Formula, Symmetry, System, Method, Remark, Resistivity at 300 K [μΩ cm], experiment
TaV2 Laves phase, Fd-3m, -, DFT (r2SCAN), doubtful, 115.0, -
B2 HfRu, Pm-3m, -, DFT (PBEsol), -, 5.6, -
Cu3Au-type Pt3Sn, -, P = 2 GPa, DFT (PBEsol), -, 51.4, "Pt3Sn (Pm-3m): resistivity = 162 μΩ cm (film, 60 nm, 295 K, DC transport on a Hall bar)"
CsCl-type MgRh, Pm-3m, -, DFT (r2SCAN), -, 4.4, -
purple gold (AuAl2), -, ε_biax = +2% in the (001) plane, DFT (PBEsol), -, 6.2, unstrained AuAl2 (Fm-3m): resistivity = 8 μΩ cm
potassium metal (K), Im-3m, -, DFT (PBEsol), -, 5.9, resistivity = 6.8 μΩ cm (293 K)
fluorite-type lutetium dihydride, Fm-3m, -, DFT (r2SCAN), -, 14.0, "resistivity = 9.3 μΩ cm (cubic fluorite, 295 K, four-probe resistivity)"
face-centered cubic lithium metal, -, -, DFT (r2SCAN), -, 8.8, Li (Im-3m): resistivity = 9.35 μΩ cm (298 K)
HfTi2N3, P-3m1, -, DFT (r2SCAN), -, 23.9, -
WTaGe2Si2, P4/mmm, -, DFT (PBEsol), -, 17.0, -
calcium nickel silicide (CaNi2Si2), I4/mmm, -, DFT (PBEsol), -, 12.6, -
Mo, Im-3m, -1.6% biaxial strain in the (001) plane, DFT (PBEsol), -, 5.0, unstrained Mo (Im-3m): resistivity = 5 μΩ cm (bulk)